Simulation summary

tetragonal ordered AlP0.6As0.4 (I-4m2); GFN1-xTB (tight binding); bulk modulus 69 GPa
rhombohedral magnesium zinc tin oxide Mg3ZnSn2O8 (R-3m); BLYP; average electronic part of the relative permittivity 3.958; zero-frequency electronic refractive index (directional average) 1.990
Hg4S2SeTe (I-42m); OFR2 (remark: doubtful: it includes the strain energy of another functional's geometry); E_form -0.18 eV atom⁻¹
cubic cadmium telluride; DFT-PBEsol (remark: without LO-TO splitting); highest-frequency Γ mode without LO–TO splitting 141 cm-1; vs observed: highest zone-centre phonon 141 cm⁻¹ (Raman scattering)